formula	symmetry	system	theory	remark	V/N [Å3/atom]	expt.
PtCd	R-3m	-	CHGNet 0.3.0 (machine-learned potential)	-	17.7	-
Mn2CoNi	P2/m	+1.2% biaxial strain in the (001) plane	PBEsol	-	10.4	-
HfSiO4	P2/c	at 8 GPa	SevenNet-0+D3(BJ) (machine-learned potential)	-	10.7	HfSiO4 (I41/amd) at ambient pressure: volume = 10.73 Å³/atom (diffraction)
CsTe2O6	Fd-3m	-	PBEsol	-	15.9	volume = 15.27 Å³/atom (233 K, diffraction)
PtCu5	R-3m	-	PBE	-	15.5	-
BAlSb2	R3m	-	PET-MAD-S 1.6 (machine-learned potential)	-	23.6	-
ordered W0.5Mo0.5RuCo2	Amm2	+2% biaxial strain in the (001) plane	PET-OMat-S (machine-learned potential)	-	12.8	-
TiMo2NbS8	P3m1	+1% biaxial strain in the (0001) plane	GFN1-xTB (tight binding)	-	17.5	-
Ta3SiC4	P-43m	-	r2SCAN	-	13.2	-
Fe5Ni	Cmmm	-	PET-OMat-S (machine-learned potential)	-	11.5	-
W	Im-3m	-	r2SCAN	-	16.0	volume = 15.85 Å³/atom (298 K, diffraction)
NbReS3Te	P3m1	-	PBE+D3(BJ)	-	19.7	-
CaSO4	F-43m	-	MACE-MPA-0+D3(BJ) (machine-learned potential)	-	25.4	CaSO4 (Cmcm): volume = 12.73 Å³/atom (diffraction)
CsKCl2	R-3m	+1% biaxial strain in the (0001) plane	MS2	-	36.9	-
AgNO2	Imm2	+1.2% uniaxial strain along [100]	r²SCAN+D4	-	13.0	unstrained AgNO2 (Imm2): volume = 14.10 Å³/atom (diffraction)
Ba2ZrPbO6	P4/mmm	-	r2SCAN	-	15.3	-
RhCo	R-3m	-	PET-OMat-S (machine-learned potential)	-	12.7	-
TiSi3C4	P-4m2	-1.2% uniaxial strain along [001]	GFN1-xTB (tight binding)	-	11.3	-
MnFeNi6	P4/mmm	+1.2% biaxial strain in the (110) plane	MEAM (force field)	-	11.4	-
YMnSi	P4/nmm	-	SevenNet-0 (machine-learned potential)	-	18.4	-
Zn3InAlO6	R3m	-	r²SCAN+D3(BJ)	-	11.3	-
HfMo2N3	P-6m2	-1.2% biaxial strain in the (0001) plane	PET-MAD-S 1.6 (machine-learned potential)	-	10.5	-
GdYO3	P3m1	-	MACE-MPA-0 (machine-learned potential)	-	14.1	-
FeCoAs2	Pmn21	+1.2% biaxial strain in the (001) plane	PET-OMAD-S (machine-learned potential)	-	13.1	-
WVN2	P3m1	-	PBE	-	11.4	-
Ta2W4CN5	P3m1	-	PET-OMat-S (machine-learned potential)	-	10.5	-
Cu2ZnSnS3Se	P1	+3.6% uniaxial strain along [010]	PET-MAD-S 1.6 (machine-learned potential)	-	20.8	-
YSc2InN4	I-4m2	+1.5% biaxial strain in the (001) plane	r2SCAN	-	12.8	-
Nd2BiO2	I4/mmm	-	SevenNet-l3i5 (machine-learned potential)	-	22.9	-
Li2AuBi	F-43m	at 7.5 GPa	MACE-MPA-0 (machine-learned potential)	-	17.5	Li2AuBi (F-43m) at ambient pressure: volume = 18.38 Å³/atom (diffraction)
Hf2GeSiO8	I-4	-	PBEsol	-	10.0	-
W3Mn	Pm-3n	-	revPBE	doubtful	15.2	-